Calculated properties

We ran r2SCAN+rVV10 on IrTeI (P3m1) and found that its atomic volume is 27.9 Å³/atom.
When Co2SrGe2O7 (Cmcm) is calculated with DFT (r2SCAN), the atomic volume is 14.4 Å³/atom.
We ran DFT (r2SCAN) on R-Nb2O5 (C2/m) and found that its atomic volume is 14.0 Å³/atom. As measured, Nb2O5 (C2/m) has a volume of 14.64 Å³/atom (diffraction).
We ran DFT (r2SCAN) on NbOsSi (Pnma) and found that its atomic volume is 14.9 Å³/atom.
We ran r2SCAN+rVV10 on Rh3SBr7 (P3m1) and found that its atomic volume is 24.1 Å³/atom.
When BiBr3 (bismuth bromide) (R-3) is calculated with r2SCAN+rVV10, the atomic volume is 35.2 Å³/atom. Experimentally, BiBr3 (C2/m) has a volume of 36.37 Å³/atom (diffraction).
We ran DFT (r2SCAN) on AgNa2RbO2 (Pnnm) and found that its atomic volume is 18.9 Å³/atom.
We ran DFT (r2SCAN) on MoSI (F-43m) and found that its atomic volume is 23.9 Å³/atom.
When Pd2ThB2C (I4/mmm) is calculated with DFT (r2SCAN), the atomic volume is 13.2 Å³/atom.
When RbRh2P2 (P4/nmm) is calculated with r2SCAN+rVV10, the atomic volume is 20.8 Å³/atom.
We ran DFT (r2SCAN) on HfSn (P213) and found that its atomic volume is 22.5 Å³/atom. In experiments on it, the volume is 21.88 Å³/atom (diffraction).
When NbInPbS2 (Amm2) is calculated with DFT (r2SCAN), the atomic volume is 23.0 Å³/atom.
We ran DFT (r2SCAN) on BiTe2 (P-3m1) and found that its atomic volume is 33.9 Å³/atom.
When AgLuCa2Se4 (Cmmm) is calculated with r2SCAN+rVV10, the atomic volume is 24.4 Å³/atom.
When Bi2Ag (R3m) is calculated with DFT (r2SCAN), the atomic volume is 29.9 Å³/atom.
We ran r2SCAN+rVV10 on BiSrI (I4/mmm) and found that its atomic volume is 35.2 Å³/atom.